a free-standing (0001) film of 6 cation layers cut from wurtzite (P63mc) ZnO (2×2 cell, with 2 × (F⁻ added on the positive face and H⁺ added on the negative face) per 36 Å² cell) was studied in LDA on r2SCAN+rVV10 geometries (remark: not checked against measurements), where its E_surf (mean of both faces, relative to the crystal and free HF at 0 K) equals 0.4 J m-2 and its energy above the bulk hexagonal wurtzite phase (P63mc) plus free HF at 0 K equals 69.6 meV per cation.
a free-standing (101)-oriented anatase TiO2 film (I41/amd, 3 cation layers thick) (bare) was studied in r2SCAN+rVV10 (remark: not checked against measurements), where its E_surf (mean of both faces) equals 0.8 J m-2 and its absolute electrostatic potential energy difference between the vacuum regions on either side of the slab equals 0.00 eV.
Within HSE06 on r2SCAN+rVV10 geometries, a freestanding (100)-oriented monoclinic HfO2 (P21/c) thin film with a thickness of 6 cation layers (1×2 cell, bare) (remark: not checked against measurements) is found to have an E_surf (mean of both faces) of 1.8 J m-2, a relative energy ΔE referenced to monoclinic P21/c bulk of 515.5 meV per cation and an absolute electrostatic potential energy difference between the vacuum regions on either side of the slab of 0.00 eV.
Within HSE06 on r2SCAN+rVV10 geometries, a free-standing (001) film of 6 cation layers cut from polar orthorhombic (Pca21) ZrO2 (polar axis c, with 1 × (F⁻ added on the positive face and O replaced by F on the negative face) per 27 Å² cell) (remark: not checked against measurements) is found to have an E_surf (mean of both faces, relative to the crystal and free HF and H2O at 0 K) of 0.9 J m-2, a ΔE vs. bulk m-phase (P21/c) and free HF and H2O at 0 K of 324.5 meV per cation, a polymorph energy of the bulk from which the slab was cut, measured from the monoclinic (P21/c) bulk of 62.7 meV per cation and a vacuum level offset ΔE_vac (positive polar face minus negative polar face) of -1.05 eV.
The (112) surface of NiSi2 (fluorite structure, unreconstructed, terrace ending in a whole Si-Ni-Si layer, vicinal to (111), second lowest-energy edge termination in PBEsol at midway chemical potentials, whose least coordinated atom is Si with 5 neighbours, with 1 more Si atom per period than the crystal and its terraces would have) was studied in RPBE on rescaled PBEsol geometries (remark: not checked against measurements), where its E_surf (chemical potentials midway between the pure elements' limits) equals 1.2 J m-2.
a freestanding (011)-oriented monoclinic Hf0.5Zr0.5O2 (P21/c) thin film with a thickness of 10 cation layers (Hf and Zr in alternate planes, bare) was studied in PBEsol on r2SCAN+rVV10 geometries (remark: not checked against measurements), where its E_surf (mean of both faces) equals 1.6 J m-2, its relative energy ΔE referenced to monoclinic P21/c bulk equals 366.0 meV per cation and its absolute electrostatic potential energy difference between the vacuum regions on either side of the slab equals 0.01 eV.
Within optB88-vdW//rev-vdW-DF2, the (111) surface plane of NiSi [Pnma, #62] (outer planes as cut: Ni/Si/Ni/Ni at depths of 0.0/0.2/1.0/1.2 Å, axes: 5.2 × 3.4 × 5.6 Å) (remark: not checked against measurements; the surface reconstructs far from this termination) is found to have an E_surf (at mid-range chemical potentials) of 2.4 J m-2.
a free-standing (110) film of 16 cation layers cut from zinc blende (F-43m) GaN (indexed on a 4.5 × 4.5 × 4.5 Å cell, bare) was studied in PBEsol on r2SCAN+rVV10 geometries (remark: not checked against measurements), where its E_surf (mean of both faces) equals 1.9 J m-2, its E_rel (ref. bulk WZ, P63mc) equals 228.3 meV per cation, its energy of the crystal that it was cut from relative to the bulk wurtzite (P63mc) phase equals 11.9 meV per cation and its absolute electrostatic potential energy difference between the vacuum regions on either side of the slab equals 0.00 eV.
Within HSE06 on r2SCAN+rVV10 geometries, a free-standing (110) film of 8 cation layers cut from cubic (fluorite, Fm-3m) CeO2 (bare) (remark: not checked against measurements) is found to have an E_surf (mean of both faces) of 1.2 J m-2, an energy relative to the bulk cubic (fluorite, Fm-3m) phase of 379.8 meV per cation and an absolute electrostatic potential energy difference between the vacuum regions on either side of the slab of 0.00 eV.
Within LDA on r2SCAN+rVV10 geometries, a β-Ga2O3(100) slab in vacuum (6 cation layers, bulk space group C2/m) (indexed on a 12.2 × 3.0 × 5.8 Å cell, 2×1 cell, with 1 H2O taken up on each face per 35 Å² cell) (remark: the same calculation in r2SCAN+rVV10 missed its lab check) is found to have an E_surf (mean of both faces, relative to the crystal and free H2O at 0 K) of 0.3 J m-2 and a total-energy change on adsorption per H2O added to the pristine slab (negative if stabilizing) of -0.940 eV.
Within rev-vdW-DF2, the (001) surface of IrSi [Pnma] (outer planes as cut: Ir/Ir/Si/Si at depths of 0.0/0.6/1.4/2.3 Å, axes: 5.6 × 3.3 × 6.3 Å) (remark: not checked against measurements) is found to have an E_surf (at mid-range chemical potentials) of 3.0 J m-2, an E_surf (Si-poor limit) of 2.7 J m-2 and an E_surf (Si-rich limit) of 3.3 J m-2.
The (111) surface plane of TiSi [Pnma, #62] (outer planes as cut: Si/Ti/Si/Si at depths of 0.0/0.1/0.8/1.1 Å, axes: 6.5 × 3.6 × 5.0 Å) was studied in rev-vdW-DF2 (remark: not checked against measurements), where its E_surf (at mid-range chemical potentials) equals 2.4 J m-2, its E_surf (Si-poor limit) equals 2.5 J m-2 and its E_surf (Si-rich limit) equals 2.3 J m-2.
The (110) surface plane of Mo [Im-3m, #229] (unreconstructed) was studied in LDA on rescaled PBEsol geometries (remark: not checked against measurements), where its E_surf equals 3.2 J m-2. In experiments on Mo (Im-3m), the mean surface energy is 3 J/m².
a free-standing (10-10) film of 2 cation layers cut from hexagonal (P-3m1) La2O3 (indexed on a 3.9 × 3.9 × 6.1 Å cell, bare) was studied in one-shot HSE06 on r2SCAN+rVV10 orbitals and geometries (remark: not checked against measurements; it may have no barrier to the lower form; only metastable), where its E_surf (mean of both faces) equals 1.2 J m-2 and its energy relative to the bulk hexagonal (P-3m1) phase equals 919.4 meV per cation.
Within r2SCAN+rVV10, free-standing α-Al2O3 in the corundum structure (R-3c, (11-20) slab, thickness = 3 cation layers) (indexed on a 4.8 × 4.8 × 13.0 Å cell, bare) (remark: not checked against measurements; it may have no barrier to the lower form; only metastable) is found to have an E_surf (mean of both faces) of 2.5 J m-2, an energy relative to the bulk α (corundum, R-3c) phase of 921.3 meV per cation, a relative energy (vs. this slab's lowest-energy structure found) of 47 meV per cation and an absolute electrostatic potential energy difference between the vacuum regions on either side of the slab of 0.00 eV.
Within LDA on r2SCAN+rVV10 geometries, a free-standing wurtzite (P6_3mc) AlN(11-20) slab with 5 cation layers (bare) (remark: not checked against measurements) is found to have an E_surf (mean of both faces) of 2.6 J m-2, an E_rel (ref. bulk WZ, P63mc) of 862.1 meV per cation and an absolute electrostatic potential energy difference between the vacuum regions on either side of the slab of 0.00 eV.
Within LDA on rescaled PBEsol geometries, the (221) surface of CoSi2 (fluorite structure, unreconstructed, terrace ending in a whole Si-Co-Si layer, vicinal to (111), second lowest-energy edge termination in PBEsol at midway chemical potentials, whose least coordinated atom is Si with 4 neighbours, with 1 more Si atom per period than the crystal and its terraces would have) (remark: not checked against measurements) is found to have an E_surf (chemical potentials midway between the pure elements' limits) of 2.2 J m-2.
Within r2SCAN+rVV10//rev-vdW-DF2, the (001) surface of Rh2Si [Pnma] (outer planes as cut: Rh/Rh/Si/Rh at depths of 0.0/0.8/1.5/1.7 Å, axes: 5.5 × 3.9 × 7.4 Å) (remark: not checked against measurements) is found to have an E_surf (at mid-range chemical potentials) of 3.2 J m-2.
The (11-26) surface plane of Co [P63/mmc, #194] (unreconstructed, vicinal to (0001)) was studied in LDA on rescaled PBEsol geometries (remark: not checked against measurements), where its E_surf equals 3.3 J m-2. In experiments on Co (Fm-3m), the mean surface energy is 2.282 J/m² (high temperature, near melting point).